First-principles data

Within r²SCAN, TiIr in Pnma is found to have an a-axis length of 5.230 angstrom, a cell length b of 4.374 angstrom, a lattice parameter c of 5.294 angstrom, a crystal density of 13.17 g/cc and a nearest-neighbor distance averaged over all atoms of 2.553 angstrom. Within HSE06, YSc3In2N6 in P2/m is found to have an a-axis length of 5.673 angstrom, a cell length b of 3.261 angstrom, a lattice parameter c of 7.944 angstrom, a crystal density of 6.073 g/cc, a nearest-neighbor distance averaged over all atoms of 2.276 angstrom and a lattice parameter β (conventional cell) of 90.19 deg. Ca3Al2Te6 in R3 was studied in r²SCAN, where its a-axis length equals 8.666 angstrom, its lattice parameter c equals 19.49 angstrom, its crystal density equals 3.693 g/cc and its nearest-neighbor distance averaged over all atoms equals 2.741 angstrom. Within r²SCAN, Si7C in P-4m2 ((001)-plane biaxial strain: +0.5%) is found to have an a-axis length of 3.667 angstrom, a lattice parameter c of 10.39 angstrom, a crystal density of 2.479 g/cc, a nearest-neighbor distance averaged over all atoms of 2.222 angstrom, a distance from silicon to the closest atom in its first coordination shell of 2.082 angstrom and a maximum first-shell Si–neighbour separation r_max of 2.311 angstrom. As measured, FeS2 (Pa-3) at ambient pressure has a = 5.417 Å (X-ray diffraction). As measured, FeS2 (pyrite, Pa-3) at ambient pressure has a density of 4.9 g/cm³ (natural mineral). pyrite FeS2 in Pa-3 (at 15 GPa) was studied in r²SCAN, where its a-axis length equals 5.262 angstrom, its crystal density equals 5.470 g/cc, its nearest-neighbor distance averaged over all atoms equals 2.144 angstrom, its distance from sulfur to the closest atom in its first coordination shell equals 2.118 angstrom, its maximum first-shell S–neighbour separation r_max equals 2.197 angstrom and its relative volume change equals -7.644 %. CaZrN2 in R-3m (at 1.5 GPa) was studied in r²SCAN, where its a-axis length equals 3.305 angstrom, its lattice parameter c equals 16.77 angstrom, its crystal density equals 5.003 g/cc, its nearest-neighbor distance averaged over all atoms equals 2.313 angstrom, its distance from calcium to the closest atom in its first coordination shell equals 2.486 angstrom and its maximum first-shell Ca–neighbour separation r_max equals 2.486 angstrom. ordered Sc0.75In0.25N in Pmmm was studied in r²SCAN, where its a-axis length equals 3.224 angstrom, its cell length b equals 4.557 angstrom, its lattice parameter c equals 6.417 angstrom, its crystal density equals 5.384 g/cc, its nearest-neighbor distance averaged over all atoms equals 2.256 angstrom and its distance from scandium to the closest atom in its first coordination shell equals 2.228 angstrom. ordered Sn0.5Si1.5C3 in Cm (at 10 GPa) was studied in r²SCAN, where its a-axis length equals 17.04 angstrom, its cell length b equals 2.806 angstrom, its lattice parameter c equals 4.301 angstrom, its crystal density equals 4.590 g/cc, its nearest-neighbor distance averaged over all atoms equals 1.720 angstrom and its mean distance d_avg of the 4 nearest atoms from the Sn site equals 2.431 angstrom. In experiments on SrSiO3 (monoclinic, C2/c) at ambient pressure, the density is 3.65 g/cm³. SrSiO3 in Pm-3m (at 10 GPa) was studied in r²SCAN, where its a-axis length equals 3.609 angstrom, its crystal density equals 5.782 g/cc and its nearest-neighbor distance averaged over all atoms equals 1.954 angstrom. Within HSE06, In3AlO6 in P-6m2 (+0.8% uniaxial strain along [11-20]) is found to have an a-axis length of 3.408 angstrom, a lattice parameter c of 12.07 angstrom, a crystal density of 6.355 g/cc, a nearest-neighbor distance averaged over all atoms of 2.018 angstrom, a distance from aluminum to the closest atom in its first coordination shell of 1.832 angstrom and a maximum first-shell Al–neighbour separation r_max of 1.979 angstrom. Within r²SCAN, ordered Sn2.5Ge0.5Si2C in Cm is found to have an a-axis length of 6.871 angstrom, a cell length b of 11.76 angstrom, a lattice parameter c of 6.870 angstrom, a crystal density of 5.097 g/cc, a nearest-neighbor distance averaged over all atoms of 2.178 angstrom and a lattice parameter β (conventional cell) of 109.6 deg. AgHS in Aem2 was studied in HSE06+D3, where its a-axis length equals 4.711 angstrom, its cell length b equals 7.570 angstrom, its lattice parameter c equals 6.420 angstrom, its crystal density equals 4.089 g/cc, its nearest-neighbor distance averaged over all atoms equals 1.689 angstrom and its distance from silver to the closest atom in its first coordination shell equals 2.369 angstrom. Sr2Mn2OTe2F2 in I4/mmm (-0.5% uniaxial strain along [110]) was studied in HSE06, where its a-axis length equals 4.220 angstrom, its lattice parameter c equals 20.61 angstrom, its crystal density equals 5.379 g/cc, its nearest-neighbor distance averaged over all atoms equals 2.482 angstrom, its distance from oxygen to the closest atom in its first coordination shell equals 2.110 angstrom and its maximum first-shell O–neighbour separation r_max equals 2.110 angstrom. Measurements on TiAu2 (I4/mmm) find a = 3.419 Å. Within r²SCAN, TiAu2 in I4/mmm is found to have an a-axis length of 3.434 angstrom, a lattice parameter c of 8.582 angstrom, a crystal density of 14.50 g/cc, a nearest-neighbor distance averaged over all atoms of 2.808 angstrom and a mean nearest-neighbour (NN) distance of titanium for a coordination number of 10 of 2.823 angstrom. TaWMo2P4 in Pmm2 was studied in r²SCAN, where its a-axis length equals 3.251 angstrom, its cell length b equals 6.439 angstrom, its lattice parameter c equals 5.641 angstrom, its crystal density equals 9.570 g/cc and its nearest-neighbor distance averaged over all atoms equals 2.463 angstrom. Within r2SCAN+D3(BJ), TiMo3S6Te2 in P3m1 is found to have an a-axis length of 3.295 angstrom, a lattice parameter c of 25.45 angstrom, a crystal density of 5.437 g/cc, a nearest-neighbor distance averaged over all atoms of 2.467 angstrom, a distance from sulfur to the closest atom in its first coordination shell of 2.411 angstrom and a maximum first-shell S–neighbour separation r_max of 2.432 angstrom.